[optB88-vdW] trigonal MgAl2SiO6 in P-3m1, No. 164: computed lowest direct bandgap = 1.370 eV
[HSE06@PBE] trigonal In2GaAl5N8 in P3m1, No. 156, +1.6% biaxial strain in the (0001) plane, other dimensions held: computed lowest direct bandgap = 2.017 eV
[DFT (PBE)] zinc-blende GaAs in F-43m, No. 216, -0.8% uniaxial strain along [110] (remark: doubtful: the gap is so narrow that the bands may be crossed or inverted): computed lowest direct bandgap = 0.137 eV; vs measured: unstrained GaAs (zincblende, F-43m): band gap 1.42 eV (300 K, spectroscopic ellipsometry)
[DFT (PBEsol)] rock-salt CaO: computed lowest direct bandgap = 3.959 eV; vs measured: smallest direct gap 6.88 eV (NaCl type, single crystal, 2 K, direct gap at X point)